{"formula": "Be2CdHgSe4", "sg": "I-4", "xc": "WC", "remark": "doubtful: it includes the strain energy of another functional's geometry", "E_f [eV atom⁻¹]": -0.6}
{"formula": "In4NSb3", "sg": "#160", "xc": "DFT (r2SCAN)", "lowest zone-center optical phonon frequency (negative if imaginary) [cm^-1]": 23.68}
{"formula": "V5Cu", "sg": "#65", "xc": "PET-OMAD-S (machine-learned potential)", "modulus of rigidity (Hill average) [GPa]": 47.09, "Young's modulus E in the Hill approximation [GPa]": 129.3, "Poisson's ratio from the Hill-averaged bulk and shear moduli": 0.374, "longitudinal acoustic velocity (polycrystalline average) [km/s]": 5.794, "transverse wave speed c_T in a polycrystalline solid [km/s]": 2.603, "Θ_D (elastic) [K]": 374.9}
{"formula": "Li3Al", "sg": "#225", "xc": "MACE-MPA-0 (machine-learned potential)", "remark": "without LO-TO splitting", "highest phonon wavenumber at q = 0 (without LO–TO splitting) [cm^-1]": 395}
{"formula": "Sr2PdPtAg2Ge4", "sg": "#21", "xc": "DFT (r2SCAN)", "mean nearest-neighbour (NN) distance of platinum for a coordination number of 4 [angstrom]": 2.563}
{"formula": "wurtzite beryllium sulfide", "case": "+0.75% biaxial strain in the (11-20) plane", "xc": "DFT (r2SCAN)", "out-of-plane strain normal to (11-20) [%]": -0.341}
{"formula": "BaSr2CaPt", "sg": "#123", "xc": "DFT (r2SCAN)", "phonon-limited basal-plane resistivity at room temperature [micro-ohm cm]": 33.96, "300 K lattice-scattering resistivity along c [micro-ohm cm]": 20.93, "electron-phonon coupling constant λ": 0.135, "electron mean free path at room temperature [nm]": 12.70}
{"formula": "MgHgO2", "sg": "#166", "case": "+1.2% uniaxial strain along [0001]", "xc": "SevenNet-0 (machine-learned potential)", "elastic strain energy [meV/atom]": 2.307, "uniaxial stress (tension positive) [GPa]": 4.481}
{"formula": "IrNiCu", "sg": "#107", "case": "at 7.5 GPa", "xc": "DFT (PBEsol)", "remark": "without LO-TO splitting", "highest phonon wavenumber at q = 0 (without LO–TO splitting) [cm^-1]": 284}
{"formula": "WInO4", "sg": "#14", "case": "-3.6% uniaxial strain along [100]", "xc": "SevenNet-0 (machine-learned potential)", "remark": "without LO-TO splitting", "highest phonon wavenumber at q = 0 (without LO–TO splitting) [cm^-1]": 746}
{"formula": "MgIn2GeN4", "sg": "I-42m", "xc": "WC", "calculated minimum direct band gap [eV]": 0.817}
{"formula": "SnSi7", "sg": "#156", "case": "+3.6% biaxial strain in the (0001) plane", "xc": "GFN1-xTB (tight binding)", "elastic strain energy [meV/atom]": 26.26, "mean in-plane normal stress in the tension-positive convention [GPa]": 4.690}
{"formula": "PNO2F6", "sg": "#65", "case": "at 0.5 GPa", "xc": "rVV10", "remark": "without LO-TO splitting", "highest phonon wavenumber at q = 0 (without LO–TO splitting) [cm^-1]": 2322}
{"formula": "TlLiZn3O4", "sg": "Cm", "xc": "DFT (r2SCAN)", "electron band mass [m_0]": 0.59}
{"formula": "α-tantalum hemicarbide", "case": "+0.8% biaxial strain in the (11-20) plane", "xc": "DFT (PBEsol)", "lowest zone-center optical phonon frequency (negative if imaginary) [cm^-1]": 122.8}
{"formula": "FrRbNa2OBr2", "sg": "#107", "xc": "PET-MAD-S 1.6+D3(BJ) (machine-learned potential)", "volume per atom [Å³ per atom]": 30}
{"formula": "Mg3Hg2ZnTe6", "sg": "P3m1", "xc": "DFT (r2SCAN)", "length of lattice vector a [angstrom]": 4.557, "lattice parameter c [angstrom]": 22.34, "crystal density [g/cm3]": 5.394, "average distance from each atom to its closest neighbor [angstrom]": 2.773}
{"formula": "stannite CuZn2GaS4", "experiment": "volume 19.03 Å³/atom (299 K, diffraction)", "xc": "DFT (PBEsol)", "volume per atom [Å³ per atom]": 19}
{"formula": "scheelite-type strontium molybdate", "sg": "#88", "case": "-0.75% biaxial strain in the (001) plane", "experiment": "unstrained SrMoO4 (I41/a): highest zone-centre phonon 887 cm⁻¹ (powder, Raman)", "xc": "DFT (r2SCAN)", "remark": "without LO-TO splitting", "highest phonon wavenumber at q = 0 (without LO–TO splitting) [cm^-1]": 906}
{"formula": "RbK2YI6", "sg": "#148", "xc": "PET-OMat-S (machine-learned potential)", "modulus of rigidity (Hill average) [GPa]": 4.97, "Young's modulus E in the Hill approximation [GPa]": 12.71, "c11 [GPa]": 14.99, "c12 [GPa]": 8.32, "c13 [GPa]": 5.78, "c33 [GPa]": 16.65}
{"formula": "RbKCl2", "sg": "Fm-3m", "experiment": "K0.5Rb0.5Cl (alloy, rock salt, Fm-3m): Poisson's ratio 0.288 (300 K, Hill average from single-crystal constants, resonance), longitudinal speed of sound 3.393 km/s (300 K, Hill average from single-crystal constants, resonance), transverse speed of sound 1.851 km/s (300 K, Hill average from single-crystal constants, resonance), Debye temperature 191 K (300 K, from elastic constants, Hill average from single-crystal constants, resonance)", "xc": "DFT (LDA)", "c44 [GPa]": 11.10, "Poisson's ratio from the Hill-averaged bulk and shear moduli": 0.278, "longitudinal acoustic velocity (polycrystalline average) [km/s]": 3.873, "transverse wave speed c_T in a polycrystalline solid [km/s]": 2.146, "Θ_D (elastic) [K]": 241.3}
{"formula": "Pb2STe", "sg": "#166", "xc": "M06-SX", "calculated minimum direct band gap [eV]": 0.980}
{"formula": "K4H2O2BrCl", "sg": "#6", "xc": "DFT (PBEsol)", "electron band mass [m_0]": 0.43}
{"formula": "Cu2InCoSe4", "sg": "I-42m", "xc": "HSE12", "calculated energy gap [eV]": 0.0}
{"formula": "HfRh2Ni", "sg": "#123", "xc": "DFT (r2SCAN)", "length of lattice vector a [angstrom]": 3.907, "lattice parameter c [angstrom]": 3.742, "crystal density [g/cm3]": 12.88, "average distance from each atom to its closest neighbor [angstrom]": 2.705}
{"formula": "MgLaZn2Ga", "sg": "I-4m2", "xc": "DFT (PBEsol)", "bulk modulus [GPa]": 67}
{"formula": "NbTi2AlB", "sg": "#123", "case": "on the lattice of HfTi2AlB", "xc": "MS-B86bl", "electronic density of states near the Fermi level (within about 0.2 eV) [states/eV per atom]": 0.646}
{"formula": "Ca2Sn3Zn", "sg": "P1", "xc": "HISS", "calculated energy gap [eV]": 0.0}
{"formula": "GaBNP", "sg": "#26", "xc": "r2SCAN+SOC", "E_f [eV atom⁻¹]": -0.4}
{"formula": "Ti6HfAl", "sg": "#187", "case": "-0.5% biaxial strain in the (0001) plane", "xc": "DFT (r2SCAN)", "electronic density of states near the Fermi level (within about 0.2 eV) [states/eV per atom]": 0.810, "elastic strain energy [meV/atom]": 0.578, "mean in-plane normal stress in the tension-positive convention [GPa]": -1.149}
{"formula": "AlInO2", "sg": "#107", "case": "-1% uniaxial strain along [110]", "xc": "DFT (r2SCAN)", "remark": "without LO-TO splitting", "highest phonon wavenumber at q = 0 (without LO–TO splitting) [cm^-1]": 658}
{"formula": "Sr2GeI6", "sg": "#166", "xc": "r2SCAN+D3(BJ)", "E_f [eV atom⁻¹]": -1.6}